First-principles data

formula; symmetry; theory; remark; theoretical E_gap [eV]; observed
rhombohedral Br8 Cd1 Cs3 Tl3; #166; r2SCAN+rVV10; -; 3.43; -
monoclinic Ba1 F7 Mn1 Zn1; #14; r2SCAN+U; -; 1.80; -
orthorhombic Ca1 Ni1 O9 P2 Sb1; #62; HSE06; -; 0.64; -
LaZn; Cmcm; r2SCAN; -; 0.00; LaZn (B2, Pm-3m): band gap = 0 eV (a metal, no gap)
monoclinic Br8 O1 Os2; #12; HSE06; -; 1.05; -
delta-FeAl3Si2; #60; r2SCAN; -; 0.00; -
Tl3DyAs2O6; P-3m1; r2SCAN; 4f levels left out; 2.93; -
CsLiAgCl3; Cmcm; HSE06; -; 4.28; -
orthorhombic silver bismuth selenide (AgBiSe2); #43; r2SCAN+rVV10; -; 0.51; AgBiSe2 (P-3m1): band gap = 0.6 eV (at an unstated temperature)
Mg3Ag2Zn2P4; P-3m1; HSE06; -; 0.00; -
Ca3GaN3; Cmce; HSE06; -; 3.34; -
orthorhombic cadmium pyroniobate (Cd2Nb2O7); #46; HSE06; -; 3.56; -
triclinic C14 Cl4 F6 N4; #2; HSE06; -; 2.74; -
Mg2HfTiN4; P2/m; r2SCAN; -; 0.90; -
Mg2FeTeO6; P1; HSE06; -; 2.02; -
rhombohedral Ge1 Se3 Te4 Y8; #166; HSE06; -; 0.00; -